{"formula": "CsRh28Te4", "sg": "P4/mmm", "xc": "r2SCAN+rVV10", "ρ [g/cc]": 9.93, "E_hull (compound itself excluded from the hull) [meV/atom]": 43, "cohesive energy of the solid [eV atom⁻¹]": 5.37, "total DOS at the Fermi energy [per eV per atom]": 0.99}
{"formula": "Ag4V2O7", "sg": "C2/c", "xc": "r2SCAN", "ρ [g/cc]": 5.84, "E_hull (compound itself excluded from the hull) [meV/atom]": 29, "cohesive energy of the solid [eV atom⁻¹]": 4.59}
{"formula": "ordered In0.5Ga0.5N", "sg": "P-4m2", "xc": "HSE06", "calculated smallest direct band-gap energy E_g,dir [eV]": 0.86, "calculated band gap in the presence of spin-orbit coupling [eV]": 0.86, "expt.": "In0.5Ga0.5N (alloy, wurtzite, P63mc): band gap = 1.75 eV (film, 295 K, optical absorption)"}
{"formula": "Ir2S4Zn", "sg": "Fd-3m", "xc": "r2SCAN", "V/N [Å³ per atom]": 17.8}
{"formula": "AgAuIrNi2Pt2", "sg": "Cmmm", "xc": "r2SCAN+rVV10", "largest atom-resolved magnetic moment [μB]": 0.81, "μ_0M_s [T]": 0.00, "magnitude of the spin polarisation P at the Fermi energy [%]": 0.00, "magnetic energy difference ΔE = E_other − E_FM (lowest-energy other order) [meV per magnetic atom]": -44}
{"formula": "Ni4Pd", "sg": "Immm", "xc": "r2SCAN", "ΔE for the lowest-energy site swap of two unlike atoms [eV]": 0.05}
{"formula": "LiZr2Ge2PS", "sg": "P4/nmm", "case": "(001) surface", "xc": "the study of adsorption in HSE06+D4 (starting from r2SCAN's structures)", "adsorption energy ΔE_H calculated with HSE06+D4 [eV]": 1.06, "energy of adsorption of CO from the D4-corrected HSE06 hybrid functional [eV]": -0.57, "HSE06-D4 adsorption energy of H relative to that of CO [eV]": 1.64}
{"formula": "TlSe-type In0.5Ga0.5Se", "sg": "I4/mcm", "xc": "HSE06", "calculated bandgap energy [eV]": 0.11}
{"formula": "CaClMgSb", "sg": "R-3m", "xc": "HSE06", "calculated smallest direct band-gap energy E_g,dir [eV]": 2.63}
{"formula": "AgAsF2O2", "sg": "Cmmm", "xc": "HSE06", "calculated smallest direct band-gap energy E_g,dir [eV]": 3.14}
{"formula": "BiLiRaTe3", "sg": "Cmcm", "xc": "r2SCAN+rVV10", "magnetic moment [μ_B/atom]": 0.00}
{"formula": "Ge2Sn", "sg": "I4_1/amd", "case": "(107) face", "xc": "r2SCAN", "specific surface energy [J/m2]": 0.89}
{"formula": "RbMnZnAs2", "sg": "I-4m2", "case": "pair: Mn Zn", "xc": "PET-OMATPES, in a cluster expansion on structures that the potential relaxed and DFT didn't", "order–disorder T_c (MLIP cluster expansion) [K]": 540, "complete disordering temperature (MLIP-based cluster expansion) [K]": 590, "antisite concentration at 1000 K from a cluster expansion fitted to a machine-learned potential [%]": 50, "cluster-expansion ordering energy based on a machine-learned interatomic potential [meV/atom]": 18}
{"formula": "Os2SeSi2Te", "sg": "P2_1", "xc": "PBEsol", "V/N [Å³ per atom]": 17.4}
{"formula": "CoPdRu", "sg": "R-3m", "xc": "r2SCAN", "modulus of rigidity [GPa]": 95, "Young modulus [GPa]": 250}
{"formula": "Pt8V", "sg": "I4/mmm", "case": "(211) face", "xc": "r2SCAN", "electron work function [eV]": 5.11}
{"formula": "Y5AlTiSi5O21", "sg": "P1", "xc": "PBE0", "V/N [Å³ per atom]": 12.6}
{"formula": "La2MgMoO6", "sg": "P2_1/c", "xc": "r2SCAN+U", "largest atom-resolved magnetic moment [μB]": 1.08, "μ_0M_s [T]": 0.00, "magnetic energy difference ΔE = E_other − E_FM (lowest-energy other order) [meV per magnetic atom]": -1}
{"formula": "Fe14AlSi", "sg": "P4/mmm", "xc": "r2SCAN", "enthalpy of formation [eV atom⁻¹]": -0.11}
{"formula": "Co4FeGe", "sg": "Cmme", "xc": "r2SCAN", "magnetic moment [μ_B/atom]": 1.59}
{"formula": "AgZn2InS4", "sg": "I-42m", "case": "Li on Zn's site", "xc": "the study of a defect (r2SCAN, against HSE06's band edges)", "E_f(defect) at E_F = (E_V + E_C)/2 for the most favorable chemical potentials [eV]": 0.15}
{"formula": "iridium ditelluride (IrTe2)", "sg": "P-3m1", "case": "(0001) face, slab: large", "xc": "r2SCAN", "CH3 adsorption energy (r2SCAN) [eV]": 0.79}
{"formula": "FeBe2", "sg": "P63/mmc", "xc": "r2SCAN", "V/N [Å³ per atom]": 8.6}
{"formula": "Ba9O24Sb2V4", "sg": "P-3m1", "xc": "HSE06", "calculated band gap in the presence of spin-orbit coupling [eV]": 5.05}
{"formula": "L12 Ag3Au", "case": "(221) face", "xc": "r2SCAN", "specific surface energy [J/m2]": 1.03}
{"formula": "La2O3S2Si", "sg": "I4/m", "xc": "r2SCAN", "enthalpy of formation [eV atom⁻¹]": -2.98}
{"formula": "Ag2HgSeSiTe3", "sg": "Cm", "xc": "the study of doping limits (r2SCAN+rVV10, against HSE06's band edges)", "CBM energy minus n-type Fermi-level pinning energy [eV]": 0.39, "p-type Fermi-level pinning energy above the valence-band maximum [eV]": 0.04}
{"formula": "AlCo4Mn3", "sg": "I4/mmm", "case": "(314) face", "xc": "r2SCAN", "electron work function [eV]": 4.26}
{"formula": "O6SrTeV", "sg": "P312", "case": "(2-1-12) face", "xc": "r2SCAN", "specific surface energy [J/m2]": 0.72}
{"formula": "C5HfTa2Yb2", "sg": "R-3m", "case": "He in an interstitial position", "xc": "r2SCAN", "binding energy of a single interstitial He atom [eV]": -2.96, "lattice volume expansion due to a single helium interstitial [Å³]": 4.7, "change in total magnetic moment of the cell on adding one He atom [μB]": 0.05}
{"formula": "Ag9Mg5", "sg": "Pmma", "case": "(110) face", "xc": "r2SCAN", "specific surface energy [J/m2]": 0.99}
{"formula": "gasparite-(La) (lanthanum arsenate)", "xc": "HSE06", "calculated bandgap energy [eV]": 6.41}